Simulation summary

When Al on Si's site in bridgmanite (MgSiO3) (Pnma) is calculated with r2SCAN with HSE06 band edges (remark: further charges may be stable), the N_unpaired (q = 0) is 1 and the N_unpaired (q = -1) is 0.00.
When ZnKAs(0001) (P63/mmc) (top layer a half layer of K, then ZnAs) is calculated with r2SCAN+rVV10 (remark: The ionisation energy lies outside the usual range, so it may be wrong), the outward relaxation of surface K atoms relative to the slab center is -0.31 Å.
When Nb6Mg3O11(0001) (P-3m1) (top layer a half layer of Mg, then Mg and 3 O) is calculated with r2SCAN meta-GGA, the work function Φ is 3.20 eV.
We ran HSE06 hybrid DFT on W4Gd2O15(0 1 0) (P-1) (top layer O, then O and W, from the bulk band edges) and found that its IP is 8.77 eV.
We ran r2SCAN+rVV10 with HSE06 band edges on a missing K atom in NdKS2 (R-3m) (in the growth that favours it most) (remark: further charges may be stable) and found that its ΔH_f (E_F = E_VBM + E_g/2) is 0.70 eV.
We ran HSE06 on a learned potential's paths on V_O migration in strontium lutetium oxide (Cmcm) (ion charge: -2, path: the easiest) and found that its activation barrier for hopping is 1.30 eV.
When a neutral missing Sr atom in Aurivillius-phase SBT (Cmc21) (Sr-rich) is calculated with r2SCAN meta-GGA, the defect formation energy without geometry optimisation is 10.69 eV and the change in total magnetic moment is 0.0 Bohr magnetons.
We ran HSE06 hybrid DFT on AuAgF5(0 1 1) (P-1) (top layer F, then F and AgAuF, from the bulk band edges) and found that its CBM depth below vacuum is 6.86 eV.
When a F atom occupying a S lattice site in tetragonal cuprous sulfide is calculated with r2SCAN with HSE06 band edges (remark: further charges may be stable), the E_ZPL (hole capture, initial charge -1) is 1.10 eV, the structural relaxation energy after a defect of charge -1 captures a hole is 0.16 eV, the average phonon energy for hole capture in charge state -1 is 17 meV, the ΔE_b (classical, nonradiative hole capture, q = -1) is 1.44 eV, the emission maximum assuming radiative hole capture by a center of charge -1 is 0.95 eV and the emission bandwidth at 300 K for hole capture by a center of charge -1 is 0.22 eV.
When Sn3Te4(10-11) (R-3m) (top layer Te, then Sn and Te) is calculated with r2SCAN+rVV10, the mean in-plane tensile surface stress is 0.6 N/m.
We ran HSE06 hybrid DFT on the complex formed by substitutional Sn and Co at an interstitial site in diamond cubic silicon (Fd-3m) and found that its binding energy of the complex (Sn_Si⁰ + Co_i⁺ → (Sn_Si-Co_i)⁺, positive means attraction) is 0.01 eV.
When vanadium monotelluride(0 0 1) (P4/nmm) (top layer Te, then 2 V) is calculated with r2SCAN+rVV10, the outward relaxation of surface Te atoms relative to the slab center is 0.00 Å.
When a Cr atom occupying a Pd lattice site in BaPdP2O8 (C2/m) is calculated with r2SCAN with HSE06 band edges (remark: further charges may be stable), the N_unpaired (q = +1) is 1, the N_unpaired (q = 0) is 2 and the N_unpaired (q = -1) is 3.
When a Mg atom occupying a Cu lattice site in lisiguangite (PtCuBiS3) (in the growth that favours it most) is calculated with r2SCAN with HSE06 band edges (remark: further charges may be stable), the formation energy at the VBM for charge state +1 is -0.16 eV and the formation energy at the VBM for charge state 0 is 1.11 eV.
We ran r2SCAN meta-GGA on NiCrAs (P-62m) and found that its net magnetization is 1.05 μ_B/atom. Experiment gives it a net moment of 0.37 μB/atom (at 4.2 K, from magnetisation, by an Arrott plot, on a polycrystal).
We ran r2SCAN with HSE06 band edges on a Sn atom occupying an In lattice site in In5Bi3S12 (C2/m) (site 4i at 0.4 0 0.01, in the growth that favours it most) and found that its formation energy at the VBM for charge state +1 is -1.15 eV and its formation energy at the VBM for charge state -1 is 2.04 eV.
When ordered Mg0.2Zn0.8Se(10-10) (P3m1) (top layer Mg2Zn3Se5, then Zn5Se5 and, on the other side, top layer Zn5Se5, then Mg2Zn3Se5) is calculated with r2SCAN meta-GGA, the averaged surface energy E_surf is 0.39 J/m2 and the tensile surface stress averaged over both faces and all in-plane directions is 0.2 N/m.
We ran r2SCAN meta-GGA on a random alloy of Sr(Rh0.25Ir0.75)2 (Fd-3m) and found that its average Rh–Rh nearest-neighbor distance is 2.74 Å, its mean separation between nearest-neighbor rhodium and iridium atoms is 2.75 Å and its average Ir–Ir nearest-neighbor distance is 2.71 Å.
We ran r2SCAN with HSE06 band edges on S on the Te site in GaCuTeS (Cc) (in the growth that favours it most) and found that its ΔH_f (E_F = E_VBM + E_g/2) is 0.20 eV.
We ran HSE06 hybrid DFT on a native O interstitial in Tm4O7BCl (P21/c) (remark: further charges may be stable; 4f levels left out) and found that its (+/0) CTL above the VBM is 0.16 eV, its (+/0) CTL below the CBM is 6.38 eV, its (0/2-) CTL above the VBM is 2.63 eV and its (0/2-) CTL below the CBM is 3.90 eV.
We ran r2SCAN meta-GGA on IrSrBa3O6(10-11) (R-3c) (top layer a half layer of Ba, then O, from the bulk band edges) (remark: The ionisation energy lies outside the usual range, so it may be wrong) and found that its CBM depth below vacuum is 3.34 eV.
When scheelite-type hafnium germanate(0 0 1) (top layer 2 O, then HfGe) is calculated with r2SCAN meta-GGA, the specific surface energy is 1.19 J/m2.
When a Cr atom occupying a Cu lattice site in In2AuCuS4 (Fmm2) is calculated with r2SCAN with HSE06 band edges, the E_ZPL (hole capture, initial charge 0) is 1.30 eV, the structural relaxation energy after a defect of charge 0 captures a hole is 0.22 eV, the average phonon energy for hole capture in charge state 0 is 22 meV, the lower-bound Huang-Rhys factor for capture of a hole by the defect with charge 0 is 10.1, the ΔE_b (classical, nonradiative hole capture, q = 0) is 1.33 eV and the emission maximum assuming radiative hole capture by a center of charge 0 is 1.08 eV.
We ran r2SCAN+rVV10 on CuSr2Si (R3m) and found that its calculated band gap is 0.00 eV.